Simulation summary

r²SCAN+D3(BJ) gives GeCl3F3Si in #12 (at 1 GPa) a V/N of 21.2 A^3/atom. DFT (PBEsol) gives rock-salt CaO in Fm-3m (-2.4% biaxial strain in the (110) plane) a V/N of 13.2 A^3/atom. Measurements on unstrained CaO (Fm-3m) find a volume of 13.97 Å³/atom (293 K, diffraction).